{"formula": "rock salt PbSe", "case": "-2% (001) biaxial strain", "measured": "unstrained PbSe (NaCl type, Fm-3m): zone-centre TO phonon = 44 cm⁻¹ (77 K)", "xc": "PET-MAD-S 1.6 (machine-learned potential)", "remark": "without LO-TO splitting", "ω_max(Γ) [cm⁻¹]": 70}
{"formula": "ordered Ni2Ge0.25Si0.75", "sg": "Pm, monoclinic", "case": "[001] axis strained uniaxially by -3.6%", "xc": "PET-OMAD-S (machine-learned potential)", "cell volume per atom [Å³ per atom]": 10.7}
{"formula": "NiPtAsI", "sg": "P3m1", "xc": "WC", "electronic DOS in a window of about ±0.2 eV centered on the Fermi energy [states/eV per atom]": 0.622, "mean carrier speed at the Fermi energy [10⁵ m/s]": 3.401}
{"formula": "TiTaVN3", "sg": "Imm2", "xc": "AM05", "electronic DOS in a window of about ±0.2 eV centered on the Fermi energy [states/eV per atom]": 0.557}
{"formula": "2H-WS2", "sg": "P63/mmc, hexagonal", "measured": "bulk modulus = 61 GPa", "xc": "DFT (LDA)", "bulk elastic modulus [GPa]": 74}
{"formula": "Y3InN4", "sg": "R-3m, rhombohedral", "case": "+2.4% (0001) biaxial strain", "xc": "DFT (r2SCAN)", "calculated direct band gap [eV]": 2.010}
{"formula": "ThCr2Si2-type PrCo2Si2", "case": "+0.8% (001) biaxial strain", "xc": "DFT-PBE", "cell volume per atom [Å³ per atom]": 15.4}
{"formula": "WPF", "sg": "P-6m2, hexagonal", "case": "at p = 3 GPa", "xc": "PBE+D3(BJ)", "unit-cell parameter a [Å]": 2.794, "unit-cell edge length c [Å]": 12.49, "crystal density [g/cm³]": 9.195, "mean distance to the closest neighbouring atom [Å]": 2.407, "min. P–1NN distance [Å]": 2.516, "first-shell P bond distance (max.) [Å]": 2.794}
{"formula": "CaCoNiP2", "sg": "I-4m2", "case": "+3.6% uniaxial strain along [001]", "xc": "CHGNet 0.3.0 (machine-learned potential)", "cell volume per atom [Å³ per atom]": 14.3}
{"formula": "Rh3Cu", "sg": "Pmmm, orthorhombic", "case": "keeping the Pt3Cu lattice", "xc": "DFT (r2SCAN)", "electronic DOS in a window of about ±0.2 eV centered on the Fermi energy [states/eV per atom]": 1.464, "mean carrier speed at the Fermi energy [10⁵ m/s]": 2.605}
{"formula": "MgSnO3", "sg": "R32, rhombohedral", "xc": "DFT-PBE", "crystal density [g/cm³]": 5.459, "mean distance to the closest neighbouring atom [Å]": 2.062, "unit-cell parameter a [Å]": 5.300, "unit-cell edge length c [Å]": 14.33, "⟨dNN⟩ (Mg site, 6-fold coordination) [Å]": 2.145}
{"formula": "MgGeO2", "sg": "P4/nmm, tetragonal", "xc": "DFT (r2SCAN)", "remark": "doubtful: it includes the strain energy of another functional's geometry", "formation enthalpy [eV per atom]": -1.71}
{"formula": "ordered AlP0.6As0.4", "sg": "I-4m2, tetragonal", "xc": "PBEsol+D3(BJ)", "polycrystalline transverse sound velocity [km s⁻¹]": 3.803, "θD^el [K]": 455.9}
{"formula": "KTi2TaO6", "sg": "P4mm, tetragonal", "xc": "HSE03", "remark": "not the ground state", "calculated bandgap [eV]": 0.00}
{"formula": "CaLaTi2O6", "sg": "Fm-3m, cubic", "case": "at p = 1.5 GPa", "xc": "PBE+U+SOC", "electronic DOS in a window of about ±0.2 eV centered on the Fermi energy [states/eV per atom]": 0.298}
{"formula": "Ta2O5", "sg": "Pmmn, orthorhombic", "case": "-2.25% strain along [010], no Poisson relaxation", "xc": "DFT-PBE", "mean distance to the closest neighbouring atom [Å]": 1.895, "min. O–1NN distance [Å]": 1.848, "first-shell O bond distance (max.) [Å]": 2.177}
{"formula": "SrAl2SnO6", "sg": "R32, rhombohedral", "xc": "TPSS", "remark": "doubtful: it includes the strain energy of another functional's geometry", "formation enthalpy [eV per atom]": -2.55}
{"formula": "Ga2AlP2As", "sg": "P3m1, trigonal", "case": "at p = 4 GPa", "xc": "DFT-PBEsol", "cell volume per atom [Å³ per atom]": 20.1}
{"formula": "hexagonal close-packed K", "measured": "K (Im-3m): band gap = 0 eV (a metal, no gap)", "xc": "TPSS", "calculated bandgap [eV]": 0.00}
{"formula": "cubic Na3SbSe4", "sg": "I-43m, cubic", "case": "-1% (001) biaxial strain", "xc": "DFT-PBEsol", "total energy per atom referenced to zero strain [meV per atom]": 0.613, "average in-plane stress (tensile positive) [GPa]": -0.391}
{"formula": "CoAgAl2", "sg": "P4/mmm, tetragonal", "case": "(001) biaxial strain, ε∥ = -3.6%, ε⊥ = 0", "xc": "DFT (LDA)", "electronic DOS in a window of about ±0.2 eV centered on the Fermi energy [states/eV per atom]": 0.514, "maximum local spin moment [μB]": 0.000, "total energy per atom referenced to zero strain [meV per atom]": 39.70, "average in-plane stress (tensile positive) [GPa]": -14.93}
{"formula": "Ag2PbTiO4", "sg": "I-4m2, tetragonal", "xc": "DFT (r2SCAN)", "electronic DOS in a window of about ±0.2 eV centered on the Fermi energy [states/eV per atom]": 0.226, "near-EF spin polarization [%]": 71.12, "maximum local spin moment [μB]": 0.198}
{"formula": "ordered Mg0.5Zn0.5O", "sg": "Cm, monoclinic", "xc": "MACE-MPA-0 (machine-learned potential)", "cell volume per atom [Å³ per atom]": 12.3}
{"formula": "ordered In0.5Ga0.5S0.5Se0.5", "case": "2D form", "xc": "DFT (LDA)", "remark": "doubtful", "IP [eV]": 6.18}